{"formula": "InSe", "sg": "I4/mcm", "case": "on the lattice of InTe", "expt.": "unstrained InSe (γ (3R), R3m): highest zone-centre phonon 225 cm⁻¹ (single crystal, A1 nonpolar mode, Raman scattering)", "xc": "DFT (PBE)", "remark": "without LO-TO splitting", "maximum zone-center phonon frequency (no LO-TO splitting) [cm⁻¹]": 204}
{"formula": "4H-Au", "sg": "P6₃/mmc, hexagonal", "expt.": "Au (Fm-3m): volume 16.88 Å³/atom (293 K, diffraction)", "xc": "EAM (force field)", "average volume per atom [A^3/atom]": 17.0}
{"formula": "Cd₂MnS₃", "sg": "Imm2, orthorhombic", "case": "+0.75% uniaxial strain along [010]", "xc": "DFT (PBEsol)", "net magnetic moment μ [Bohr magnetons per atom]": 0.83}
{"formula": "Cd4Se2STe", "sg": "Pmm2", "case": "+1.5% uniaxial strain along [100]", "xc": "r2SCAN meta-GGA", "a [Å]": 4.438, "b-axis lattice constant [Å]": 8.767, "c lattice constant [Å]": 6.073, "mass density [g/cm3]": 5.392, "average nearest-neighbour interatomic distance [Å]": 2.631, "minimum first-shell distance around Se [Å]": 2.661}
{"formula": "BaTiS₂H₂", "sg": "Pmm2, orthorhombic", "case": "on the lattice of BaTiSe2H2", "xc": "GLLB-SC", "theoretical E_gap [eV]": 1.38}
{"formula": "H₂TiTeO₆", "sg": "R3̄, rhombohedral", "xc": "mBJ", "theoretical E_gap [eV]": 2.94}
{"formula": "Ta₂N", "sg": "P6₃/mmc, hexagonal", "xc": "DFT (PBE)", "average volume per atom [A^3/atom]": 13.6}
{"formula": "InGaSeTe", "sg": "Fmmm, orthorhombic", "case": "+2.25% biaxial strain in the (001) plane", "xc": "RPBE", "average volume per atom [A^3/atom]": 32.5}
{"formula": "β-PbF₂", "case": "at 2.5 GPa", "xc": "PBEsol+SOC", "remark": "doubtful", "reciprocal of the direction-averaged inverse hole effective mass [m_e]": 4.409}
{"formula": "CrSe₂", "sg": "Fd3̄m, cubic", "xc": "DFT (PBE)", "remark": "doubtful: it includes the strain energy of another functional's geometry", "ΔE vs. 1T structure [meV atom⁻¹]": 21.79}
{"formula": "HfSiCSn", "sg": "Pmm2, orthorhombic", "xc": "rev-vdW-DF2", "average volume per atom [A^3/atom]": 18.3}
{"formula": "Sn₃SiGe₄", "sg": "R3, rhombohedral", "case": "-1% biaxial strain in the (0001) plane", "xc": "DFT (PBEsol)", "average volume per atom [A^3/atom]": 22.8}
{"formula": "CaNa₂ZrS₄", "sg": "Pc, monoclinic", "xc": "SevenNet-l3i5 (machine-learned potential)", "remark": "without LO-TO splitting", "maximum zone-center phonon frequency (no LO-TO splitting) [cm⁻¹]": 331}
{"formula": "NiBN2", "sg": "P-6m2", "xc": "TPSS", "remark": "doubtful", "Fermi velocity averaged over the Fermi surface [10⁵ m/s]": 3.587}
{"formula": "tetragonal PbTiO3", "sg": "P4mm", "expt.": "a = 3.904, c = 4.152 Å (tetragonal perovskite, 300 K)", "xc": "DFT (PBEsol)", "remark": "doubtful", "c lattice constant [Å]": 4.258}
{"formula": "Al₂O₃", "sg": "R3m, rhombohedral", "case": "+2.4% uniaxial strain along [0001], other dimensions held", "expt.": "unstrained Al2O3 (hR10, R-3c): band gap 8.7 eV (ceramic, >99% purity)", "xc": "DFT (PBE)", "theoretical direct band gap [eV]": 3.872}
{"formula": "BaSrHf₂O₆", "sg": "P4/mmm, tetragonal", "case": "P4/mmm order with 67% unlike pairs", "xc": "r2SCAN+rVV10", "remark": "doubtful: it includes the strain energy of another functional's geometry", "E − E(P4/mmm order, 33% unlike pairs) [meV atom⁻¹]": 1.950}
{"formula": "TaNbAsP", "sg": "Imm2", "xc": "LDA+SOC", "remark": "doubtful: the k-mesh, or the interpolation on it, may be too coarse", "average DOS within approximately ±0.2 eV of the Fermi level [states/eV per atom]": 0.147}
{"formula": "Mn3Ge", "sg": "P63/mmc", "case": "+1.2% biaxial strain in the (10-10) plane", "xc": "PET-OMat-S (machine-learned potential)", "average volume per atom [A^3/atom]": 11.9}
{"formula": "RbLiTa₂O₆", "sg": "Pmm2, orthorhombic", "case": "+2% uniaxial strain along [100]", "xc": "SCAN", "average electron effective mass [m_e]": 0.51}
{"formula": "AlBN₂", "sg": "P6̄m2, hexagonal", "xc": "rVV10", "average volume per atom [A^3/atom]": 12.6}
{"formula": "PbSn₃O₄", "sg": "Cm, monoclinic", "case": "at 0.5 GPa", "xc": "rev-vdW-DF2", "reciprocal of the direction-averaged inverse hole effective mass [m_e]": 1.128}
{"formula": "InGaO3", "sg": "R32", "case": "+1.5% shear strain between [0001] and [1-100]", "xc": "DFT (PBE)", "average nearest-neighbour interatomic distance [Å]": 2.047, "minimum first-shell distance around Ga [Å]": 1.995, "distance from Ga to its farthest first-shell neighbor [Å]": 2.119}
{"formula": "Sr2HfPbO6", "sg": "Fm-3m", "case": "at 4.5 GPa", "xc": "DFT (PBEsol)", "average electron effective mass [m_e]": 0.33}